Computed values

We ran PBEsol on pyrite-type CdSe2 (Pa-3) and found that its density ρ is 6.201 g/cm3, its avg. NN distance rNN is 2.519 angstrom, its unit cell dimension a is 6.616 angstrom and its avg. NN distance at the Cd site (6 neighbors) is 2.795 angstrom. Measurements on CdSe2 (Pa-3) find a = 6.615 Å.